Calculated properties

Calculations on tetragonal MgSnP2 (I-42d, No. 122) with strained cells' levels (r²SCAN, without spin-orbit coupling) yield a conduction-band deformation potential of 2.3 eV.

Calculations on CaSb2Te4 (R-3m) with r²SCAN with independent particles and HSE06's gap yield a spread in the absorption edge across light polarizations of 0.14 eV, a high-frequency dielectric constant ε_∞ in the independent-particle approximation of 21.19, a theoretical maximum solar cell efficiency for a film 500 nm thick of 20.6 % and a linear absorption coefficient at a wavelength of 589 nm of 40.00 per μm.

Calculations on stannite Cu2ZnSiS4 (I-42m) with r²SCAN, of the electrons alone, at long wavelengths yield a double refraction of 0.079 and an index of refraction (n) of 2.599.

With r²SCAN+rVV10, we obtain for the (11-23) surface of Bi3GeSe6 (R3) (remark: perhaps lowered by a distortion) an E_surf of 0.30 J/m2.

With DFT (r2SCAN), we obtain for tetragonal LaSnO (P4/nmm, No. 129) a G of 29 GPa and an elastic modulus (E) of 75 GPa.

With DFT (r2SCAN), we obtain for a (0 0 1)-oriented surface of orthorhombic manganese(II) aluminate (MnAl2O4) (Imma, No. 74) (remark: may be polar) an E_surf of 1.61 J/m2.

With harmonic phonons (r²SCAN, with PBEsol+U's Born charges), we obtain for SrFeTeO6 (C2) a lowest optical phonon frequency ω_opt(Γ) in r2SCAN (< 0 if imaginary) of 123 cm⁻¹, a r2SCAN frequency of the highest-lying Γ phonon before the LO-TO correction of 718 cm⁻¹, a lowest cell-doubling phonon frequency (r2SCAN, negative if imaginary) of 31 cm⁻¹, a phonon ω_min (r2SCAN, negative if imaginary, else 0) of 0 cm⁻¹, a highest frequency in the r²SCAN phonon dispersion of 733 cm⁻¹ and a mean vibrational frequency from the r²SCAN functional of 371 cm⁻¹.

With r²SCAN+U+rVV10, we obtain for monoclinic Mg2VCl6 (C2/m, No. 12) a largest atom-resolved magnetic moment of 2.49 μ_B, a saturation magnetic polarisation J_s of 0.00 T and an energy advantage of parallel spin alignment over the best alternative arrangement of -14 meV per magnetic atom.

Calculations on triclinic CrVMoO7 (P-1, No. 2) with Boltzmann equation in the hybrid HSE06 (remark: without scattering by spins) yield a highest-to-lowest directional ratio of lattice thermal conductivity κ_l at 300 K obtained by solving the BTE with HSE06 of 1.52, a lattice contribution to the thermal conductivity at 300 K, minimized over direction (Boltzmann equation, HSE06 hybrid functional) of 2.92 W/mK and an orientation-averaged phonon thermal conductivity at 300 K calculated with the HSE06 hybrid functional of 3.55 W/mK.

Calculations on ScRhTe (F-43m) with hybrid DFT (HSE06) yield a theoretical min. direct gap of 0.99 eV and a theoretical band gap in the presence of spin-orbit coupling of 0.91 eV.

With DFT (r2SCAN), we obtain for rhombohedral Er2Fe3Al (R-3m, No. 166) a D_calc of 8.68 g cm⁻³, a formation energy ΔE_cp relative to the most competing phases of 22 meV per atom and a Fermi-level density of states of 0.69 per eV per atom.

With PBEsol, with HSE06's band energies, we obtain for rocksalt baria a μ_amb of 17.7 cm²/(V s).

Calculations on rhombohedral Rh4GaGe3 (R3, No. 146) (start: PBEsol) with G0W0 from PBEsol yield an electron lifetime at 2 eV (G0W0 on PBEsol) of 7.6 fs, an electron IMFP at 2 eV from PBEsol-based G0W0 of 2.47 nm, a PBEsol+G0W0 quasiparticle lifetime of holes 2 eV below the Fermi level of 4.0 fs, a hole λ_inel (2 eV, G₀W₀ on PBEsol) of 0.7 nm and an electron IMFP at 5 eV from PBEsol-based G0W0 of 1.4 nm.

Calculations on trigonal Mn4Fe2Ga3 (P-3m1, No. 164) with DFT (r2SCAN) yield a G of 43 GPa and an elastic modulus (E) of 113 GPa.

With phonons at Γ and the response to a field (r²SCAN), we obtain for rhombohedral Ca3SnSe4 (R-3m, No. 166) (temperature: 600, bands: hse06, carriers: holes, doping: 19) a zero-frequency dielectric constant ε(0) given to AMSET of 27.5 and an effective PO phonon energy ħω_PO of 22 meV.

Calculations on rhombohedral Au4Cd10As (R-3m, No. 166) with DFT (r2SCAN) yield a net magnetic moment μ of 0.00 μB per atom.

With r²SCAN+rVV10, we obtain for the monoclinic NiRh2Se4 (3 0 -1) surface (C2/m, No. 12) an E_surf of 0.77 J/m2.

Calculations on trigonal WTeS (P-3m1, No. 164) with r²SCAN+rVV10 yield a V/N of 22.0 Å^3/atom.

Calculations on tetragonal Ga2SiSe (I-42d, No. 122) with perturbation theory (r²SCAN) yield an electronic contribution to the dielectric constant as entered in AMSET of 11.1.

Measurements on Ca3Al2O6 (Pm-3m) find a volume of 13.43 Å³/atom (diffraction). Calculations on rhombohedral C3A (Ca3Al2O6) (R-3, No. 148) with hybrid DFT (HSE06) yield a V/N of 13.8 Å^3/atom.

Calculations on pyrochlore Tl2Ge2O7 with r²SCAN+rVV10 yield a G of 76 GPa and an elastic modulus (E) of 204 GPa.

Calculations on Mg2Si (Fm-3m) with rev-vdW-DF2 yield a net magnetic moment μ of 0.00 μB per atom.

In the lab, Mg2SiO4 (forsterite, Pnma) shows a thermal conductivity of 5.06 W/(m K) (293 K). Calculations on wadsleyite (dimagnesium silicate) (Imma, No. 74) with Boltzmann equation in r²SCAN yield a relative coherence contribution to the lattice thermal conductivity at 300 K (BTE, r2SCAN) of 4.23 %, a lattice thermal conductivity anisotropy ratio κ_max/κ_min at 300 K (BTE, r2SCAN) of 1.37, a lattice thermal conductivity along the least conductive direction at 300 K (BTE, r2SCAN) of 17.80 W/mK, a ⟨Γ/ω⟩ (phonon BTE, r2SCAN, 300 K) of 0.79 % and an avg. lattice thermal conductivity (LTC) at 300 K with the r2SCAN meta-GGA of 20.3 W/mK.

Calculations on orthorhombic distrontium silicate (Sr2SiO4) (Imma, No. 74) with DFT (r2SCAN) yield a maximum directional lattice thermal conductivity at 300 K from the Boltzmann transport equation with r2SCAN of 2.92 W/mK.